Simulation summary

Formula & Space group & Case & Functional & Remark & Result & experiment \\
\hline
Rb2HgSnSe4 & I-42m & on the lattice of K2HgSnSe4 & DFT-LDA & - & theoretical lowest direct band-gap energy E$_{dir}$ 1.486 eV & - \\
Sr$_{4}$Zr$_{3}$TiO$_{12}$ & P4/mmm, tetragonal & P = 2 GPa & DFT (PBEsol) & - & average volume per atom 13.4 Å³/atom & - \\
TiBi & P213 & - & HSE12 & - & electronic DOS in a window of about ±0.2 eV centered on the Fermi energy 0.361 states/eV per atom; Hill shear modulus 38.75 GPa; E$_{Hill}$ 103.3 GPa; C11 178.6 GPa; C12 66.05 GPa; C44 30.07 GPa & - \\
Pd7Si & Fm-3m & - & PBEsol+DMFT & - & theoretical band-gap energy 0.00 eV & - \\
Hf$_{6}$Zn$_{4}$InPb & I4/mmm, tetragonal & - & HSEsol & - & electronic DOS in a window of about ±0.4 eV centered on the Fermi energy 0.539 states/eV per atom & - \\
Ta$_{3}$Nb$_{2}$Rh & P4/mmm, tetragonal & - & r2SCAN meta-GGA & - & cell parameter a 3.267 Å; cell length c 9.713 Å; mass density 13.32 g/cc; average distance from each atom to its closest neighbor 2.813 Å; shortest Nb–neighbor distance in the first coordination shell 2.829 Å; largest Nb–ligand distance in the first coordination shell 3.315 Å & - \\
Pb$_{4}$Sn$_{2}$SeTe$_{5}$ & P3m1, trigonal & - & DFT (PBEsol) & doubtful: the gap is so narrow that the bands may be inverted & conduction-band effective mass 0.11 m₀ & - \\
RhSn$_{4}$ & P3$_{1}$21, trigonal & under biaxial strain of -1% in the (11$\bar{2}$0) plane & DFT (PBEsol) & - & electronic DOS in a window of about ±0.4 eV centered on the Fermi energy 0.329 states/eV per atom; E(ε) − E(0) 2.051 meV atom⁻¹; average in-plane stress (σ$_{xx}$ + σ$_{yy}$)/2 (tensile > 0) -1.437 GPa & - \\
Ag$_{3}$AsS$_{4}$ & Pmn2$_{1}$, orthorhombic & under +4.5% shear between [100] and [010] & HSE06 hybrid DFT & - & conduction-band effective mass 0.21 m₀ & - \\
Ag6GeSO8 & I41/amd & - & HSE06 hybrid DFT & - & theoretical lowest direct band-gap energy E$_{dir}$ 0.791 eV & - \\
Sr$_{2}$FeZnO$_{6}$ & Fm$\bar{3}$m, cubic & - & TM & - & reflectance (589 nm) 43.37 %; refractive index n (λ = 589 nm) 3.322; extinction coefficient κ (λ = 589 nm) 2.188; refractive index n (λ = 193 nm) 1.633; extinction coefficient κ (λ = 193 nm) 0.273 & - \\
CrPt$_{4}$ & I4/m, tetragonal & - & r2SCAN meta-GGA & not the ground state & mass density 18.35 g/cc; average distance from each atom to its closest neighbor 2.760 Å; cell parameter a 6.187 Å; cell length c 3.935 Å; mean distance d$_{avg}$ of the 12 nearest atoms from the Pt site 2.773 Å & - \\
stannite Cu$_{2}$CdSnS$_{4}$ & - & - & SOGGA & - & theoretical band-gap energy 0.00 eV & band gap 1.38 eV \\
SmRh3B & Pm-3m & - & SevenNet-l3i5 (machine-learned potential) & - & B$_{0}$ 175 GPa & - \\
SrSnO$_{3}$ & P4/mbm, tetragonal & - & r2SCAN meta-GGA & - & average volume per atom 13.3 Å³/atom & SrSnO3 (Pnma): volume 13.13 Å³/atom (diffraction) \\
SrYLuF8 & C2/m & - & DFT (PBEsol) & - & average volume per atom 12.8 Å³/atom & - \\